We ran DFT (r2SCAN) on tetragonal Sr2GaOsO6 (space group P4/mmm, tetragonal) and found that its V/N is 12.1 A^3/atom.

We ran HSEsol on tetragonal Al2SbAs (space group P-4m2, tetragonal) and found that its V/N is 25.5 A^3/atom.

When orthorhombic CsBaBr3 (space group Pnma, orthorhombic) (no spin) is calculated with DFT (PBE), the V/N is 43.3 A^3/atom.

We ran DFT (r2SCAN) on La4Zr3O12 (space group R3) and found that its V/N is 14.4 A^3/atom.

When rhombohedral Al2(BO3)F3 (space group R32, rhombohedral) is calculated with DFT (r2SCAN), the V/N is 9.5 A^3/atom.

We ran DFT (r2SCAN) on rhombohedral Ni3Pt (space group R-3m, rhombohedral) and found that its V/N is 11.9 A^3/atom.

We ran DFT (r2SCAN) on cubic Li2CuP (space group F-43m, cubic) and found that its V/N is 11.8 A^3/atom. In the lab, Li2CuP (P-3m1) shows a volume of 13.68 Å³/atom (diffraction).

When trigonal VTcBr6 (space group P-31m, trigonal) is calculated with r²SCAN+U+rVV10, the V/N is 29.3 A^3/atom.

We ran r²SCAN+rVV10 on monoclinic Rb2PdSe4 (space group C2/m, monoclinic) and found that its V/N is 30.3 A^3/atom.

We ran r²SCAN+U on orthorhombic ZnMnO2 (space group Pna2_1, orthorhombic) and found that its V/N is 12.6 A^3/atom.

We ran DFT (r2SCAN) on Ag2RuOsO6 (space group Imma) and found that its V/N is 13.0 A^3/atom.

We ran r²SCAN+U on tetragonal AgNiFeF6 (space group P4_2nm, tetragonal) and found that its V/N is 12.9 A^3/atom.